DFT results

Calculations on ordered Ge0.125Si0.875 (space group P-43m, no. 215) with DFT-HSE06 yield a calculated least direct gap of 0.96 eV, a density of 2.73 g/cm³ and an energy above competing phases of 6 meV/atom.
With DFT-HSE06, we obtain for Sr4Ba3O7 (space group Immm, no. 71) a calculated least direct gap of 3.86 eV, a calculated band gap with spin-orbit coupling of 3.76 eV, a density of 5.49 g/cm³ and an energy above competing phases of 34 meV/atom.
Calculations on ZnCdHg2S4 (space group I-42m, no. 121) with DFT-HSE06 yield a calculated least direct gap of 1.40 eV.
Calculations on Cd3Se2S (space group Cc, no. 9) with DFT-HSE06 yield a calculated least direct gap of 1.65 eV.
Experiment gives Bi2BaO6 (P-31m) an optical gap of 2.6 eV (diffuse reflectance). With DFT-HSE06, we obtain for Bi2BaO6 (space group P-31m, no. 162) a calculated least direct gap of 2.99 eV, a calculated band gap with spin-orbit coupling of 2.98 eV, a density of 6.94 g/cm³ and an energy above competing phases of -11 meV/atom.
Calculations on Cd2MgO3 (space group P-3m1, no. 164) with DFT-HSE06 yield a calculated least direct gap of 2.11 eV, a density of 6.97 g/cm³ and an energy above competing phases of 53 meV/atom.
With DFT-HSE06, we obtain for Ag5Au3S4 (space group P1) a calculated least direct gap of 1.91 eV.
With DFT-HSE06, we obtain for SrCa3Hf4O12 (space group Pm) a calculated least direct gap of 6.07 eV, a density of 7.13 g/cm³ and an energy above competing phases of 7 meV/atom.
Calculations on InSi3C3N (space group Pm, no. 6) with DFT-HSE06 yield a calculated least direct gap of 3.57 eV and a calculated band gap with spin-orbit coupling of 3.17 eV.
Calculations on InNaTe2 (space group I4/mcm, no. 140) with DFT-HSE06 yield a calculated least direct gap of 1.59 eV, a calculated band gap with spin-orbit coupling of 1.30 eV, a density of 5.16 g/cm³ and an energy above competing phases of 20 meV/atom.
Experiment gives In5CuSe8 (P-42m) a band gap of 1.32 eV (film). Calculations on In5CuSe8 (space group P-42m, no. 111) with DFT-HSE06 yield a calculated least direct gap of 1.11 eV.
Calculations on InBiS (space group C2/m, no. 12) with DFT-HSE06 yield a calculated least direct gap of 0.72 eV.
With DFT-HSE06, we obtain for gallium(III) telluride (space group Imm2, no. 44) a calculated least direct gap of 1.15 eV.
Calculations on ZnCaO2 (space group R-3m, no. 166) with DFT-HSE06 yield a calculated least direct gap of 4.73 eV, a density of 4.93 g/cm³ and an energy above competing phases of 117 meV/atom.
Calculations on SiS2 (space group P21/c) with DFT-HSE06 yield a calculated least direct gap of 4.12 eV.
With HSEsol, we obtain for AlCdSbTe (space group Cc, no. 9) a calculated least direct gap of 1.76 eV, a calculated band gap with spin-orbit coupling of 1.55 eV, a density of 5.18 g/cm³ and an energy above competing phases of 40 meV/atom.
With HSE06+D3, we obtain for Ga2CuAsS2 (space group I-4m2, no. 119) a calculated least direct gap of 1.27 eV, a density of 4.86 g/cm³ and an energy above competing phases of 41 meV/atom.
Calculations on cadmium hydroxybromide (space group P63mc, no. 186) with HSE06+D3 yield a calculated least direct gap of 2.93 eV, a density of 5.50 g/cm³ and an energy above competing phases of 17 meV/atom.
Experiment gives Zn4B6O12Se (I-43m) a band gap of 4.42 eV (optical). With DFT-HSE06, we obtain for Zn4B6O12Se (space group I-43m) a calculated least direct gap of 6.19 eV and a calculated band gap with spin-orbit coupling of 6.13 eV.
Calculations on YSbTe (space group Pnma, no. 62) with DFT-HSE06 yield a calculated least direct gap of 1.03 eV.
With DFT-HSE06, we obtain for InZn2SbO6 (space group R3, no. 146) a calculated least direct gap of 3.09 eV and a calculated band gap with spin-orbit coupling of 3.08 eV.
Calculations on AlCdSbSe (space group Pmn21, no. 31) with DFT-HSE06 yield a calculated least direct gap of 1.48 eV.
With DFT-HSE06, we obtain for HoKO2 (space group R-3m, no. 166) (remark: 4f levels left out) a calculated least direct gap of 5.79 eV.
With DFT-HSE06, we obtain for t-lanthanum vanadate a calculated least direct gap of 4.60 eV.